Calculated properties

WC run on Ba2AgAu4Sb3 (space group C222) finished: density of states within about 0.4 eV of the Fermi level = 0.308 states/eV per atom
N12 run on 1T-tantalum ditelluride (space group P-3m1) finished: density of states within about 0.2 eV of the Fermi level = 0.617 states/eV per atom, mean Fermi velocity = 4.994 10⁵ m/s
DFT-PBEsol run on natrochalcite-type NaH3Co2Mo2O10, Ga-for-Co substitution (Ga(Co)), 1 out of 4 finished: net spin moment of the cell = 8 μB, largest spin moment on one atom = 2.345 μB
rVV10 run on Mo3S2SeTe3 (space group Cm), two-dimensional crystal, 2L (remark: doubtful) finished: electron affinity = 4.8 eV
DFT (r2SCAN) run on VPd (space group P4/nmm), (100) surface, 13.8 Å thick (remark: doubtful: a missing or small moment may come from starting with too little spin, or none) finished: density of states within about 0.2 eV of the Fermi level = 1.113 states/eV per atom
DFT (r2SCAN) run on KAuSe (space group Cmcm), (010) surface, 4.1 Å thick finished: ionization potential = 4.0 eV
GW (G0W0@r²SCAN) run on WMoS2Te2 (space group P2/m), sheet, 1 layer finished: calculated band gap = 2.1 eV
hybrid DFT (HSE06) run on Sr2ScO3F (space group P4/nmm), neutral Sr vacancy (V(Sr)) (22-fold site), 28-atom supercell finished: calculated widest gap near the Fermi level = 3.658 eV, calculated gap between filled and empty levels = 1.332 eV, net spin moment of the cell = 2 μB, largest spin moment on one atom = 0.827 μB [observed: undoped Sr2ScO3F (K2MgF4-type layered perovskite, I4/mmm): band gap = 5.38 eV (powder, diffuse reflectance spectroscopy)]
DFT (r2SCAN) run on phi-AgIn2 (space group I4/mcm), Cd-for-Ag substitution (Cd(Ag)), 1 out of 8 finished: substitution energy = 0.3 eV
DFT (LDA) run on VIr2 (space group I41/amd), (001) surface, 17.3 Å thick (remark: doubtful: it includes the strain energy of another functional's geometry) finished: surface energy = 3.8 J/m2
DFT-PBEsol run on Ti2Pt3Zn2 (space group R-3m), Al-for-Zn substitution (Al(Zn)), 1 out of 8 finished: substitution energy = -0.5 eV
r²SCAN+SOC run on InSnBi (space group P3m1) (remark: doubtful: it includes the strain energy of another functional's geometry) finished: formation energy = 0.2 eV/atom
vdW-DF-cx run on La2PdCu (space group Amm2), (010) surface, 3.9 Å film finished: density of states within about 0.2 eV of the Fermi level = 1.197 states/eV per atom
MS-B86bl run on Ta2RuCo5 (space group Cmmm), Ag-for-Ru substitution (Ag(Ru)), 1 out of 4 finished: density of states within about 0.4 eV of the Fermi level = 0.813 states/eV per atom
hybrid DFT (HSE06) run on Pu4S3OF4 (space group I-42m) (remark: doubtful: it includes the strain energy of another functional's geometry) finished: energy of mixing from PuOF and PuSF in the P4/nmm structure = 37.05 meV/atom
hybrid DFT (HSE06) run on HfTi2Se, (110)-oriented slab, thickness: approx. 10 Å, indexing: ordered cell, substitution: Mn for outermost Ti (remark: doubtful) finished: magnetic moment = 0.5 μB/atom
DFT-PBEsol run on YNi2Zn4 (space group P42/mnm) finished: bulk modulus = 120 GPa
DFT-PBEsol run on anticotunnite lithium sulfide, (010) surface, 3.8 Å thick finished: electron affinity = 1.7 eV
hybrid DFT (HSE06) run on Fe2Pd5 (space group C2/c), (001) surface, 10.5 Å thick finished: work function = 4.5 eV
AM05 run on FeRhNi2 (space group P4/mmm) (remark: doubtful: it includes the strain energy of another functional's geometry) finished: formation energy = 0.0 eV/atom
hybrid DFT (HSE06) run on Ti2Co3Ir3 (space group R-3m) finished: calculated band gap = 0.0 eV
r²SCAN+D3(BJ) run on cadmium cyanamide (space group R-3m), Sn-for-Cd substitution (Sn(Cd)), 1 out of 8 finished: calculated widest gap near the Fermi level = 2.090 eV, calculated gap between filled and empty levels = 2.090 eV
DFT-PBEsol run on Rh2PdSi2 (space group P4/mbm) finished: density of states within about 0.4 eV of the Fermi level = 0.379 states/eV per atom
hybrid DFT (HSE06) run on Nb4CoAs (space group P4/mcc), (101) surface, 3.9 Å thick finished: density of states within about 0.2 eV of the Fermi level = 0.459 states/eV per atom